Simulation summary

Compound	Symmetry	System	Theory	Remark	Result	observed
NbTiMoS6	P3m1	-	r²SCAN+rVV10	-	volume 18.9 Å³/atom	-
FeCeGe3	I4mm, no. 107	pressurized to 7.5 GPa	PBEsol	-	calculated band gap 0.00 eV	FeCeGe3 (I4mm) at ambient pressure: band gap 0 eV (a metal, no gap)
Rh4Bi4Se3S	R3	-	r2SCAN	-	lowest optical phonon at the zone centre (negative if imaginary) 79.24 cm⁻¹	-
VRbCl3	P6_3/mmc, no. 194	-	LDA	not the ground state	net magnetic moment 0.45 μB/atom	-
BiCu4In4Sb3	P-43m, no. 215	-	HSE06	-	formation energy 0.01 eV/atom	-
Be2CdZnTe4	P3m1	-	r2SCAN	-	mean electron effective mass 0.38 m_e	-
Al2Ga2N3As	Pmm2, no. 25	-	mTASK	-	density of states within about 0.2 eV of the Fermi level 0.060 states/eV per atom	-
Zn5MgS6	Pmm2, no. 25	-	PET-OMAD-S+D3(BJ) (machine-learned potential)	-	formation energy -0.97 eV/atom	-
Al4As3Sb	Pmm2	-	PET-OMAD-S (machine-learned potential)	-	bulk modulus 62 GPa	-
ordered In0.5Al0.5Sb	P3m1, no. 156	-	PET-OMAD-S (machine-learned potential)	-	elastic constant C44 19.78 GPa; Poisson's ratio (Hill average) 0.292; Vickers hardness (empirical estimate) 3.362 GPa; longitudinal speed of sound in a polycrystal 3.876 km/s; transverse speed of sound in a polycrystal 2.101 km/s; elastic Debye temperature 220.5 K	-
AlCuTa	P-62m, no. 189	lattice fixed to that of TaIrAl	MS1	-	calculated band gap 0.00 eV	-
Hf2ZrTa3Fe6	Cmmm	-	r2SCAN	-	density 12.20 g/cm³; mean distance to the nearest neighbour 2.660 Å; lattice constant a 4.379 Å; lattice constant b 13.14 Å; lattice constant c 6.271 Å; mean distance from the Fe site to its 14 nearest neighbours 2.872 Å	-
Ca2SiF8	C2/m, no. 12	lattice fixed to that of Sr2SiF8	r2SCAN	-	mean distance to the nearest neighbour 1.904 Å; mean distance from the Ca site to its 8 nearest neighbours 2.504 Å	-
SnPbAs2	I-42d, no. 122	-	r2SCAN	doubtful: it relaxed to a cell whose proportions differ from the given one's by over 8%	calculated band gap 0.22 eV	-
InGaSc3N5	Imm2, no. 44	-	PBEsol	doubtful: the cell and its end members may not have kept one structure	energy of mixing from Sc4InN5 and Ga4InN5 in the Immm structure 29.12 meV/atom	-
HfZr3Au2	P4mm	-	vdW-DF3-opt1	-	volume 20.4 Å³/atom	-
SnSi9	I-4	-	LDA	-	formation energy 0.04 eV/atom	-
CdI2-type SiS2	-	[11-20] axis strained uniaxially by -1%	r²SCAN0	-	calculated band gap 3.12 eV	-
ZnHg2CdS4	Cm, no. 8	-	HSE06	-	lattice constant a 13.59 Å; lattice constant b 4.080 Å; lattice constant c 7.089 Å; density 6.063 g/cm³; mean distance to the nearest neighbour 2.453 Å; β of the conventional cell 99.80 °	-
CdCN2	R-3m, no. 166	(0001)-plane biaxial strain: +1%	MN12-SX	-	calculated band gap 3.20 eV	-
KRbCu2ZrTe4	P2	-	r2SCAN	-	formation energy -0.89 eV/atom	-
RuRb2O2Cl4	I4/mmm, no. 139	-	PBEsol	doubtful	mean electron effective mass 9.20 m_e	-
BeO	I4/m, no. 87	-	r²SCAN+D3(BJ)	-	volume 7.9 Å³/atom	BeO (P63mc): volume 6.90 Å³/atom (diffraction)
Al2Ga2BAs5	R3m, no. 160	(10-10)-plane biaxial strain: +1.5%	rev-vdW-DF2	doubtful: the gap is so narrow that the bands may be crossed or inverted	calculated band gap 0.11 eV	-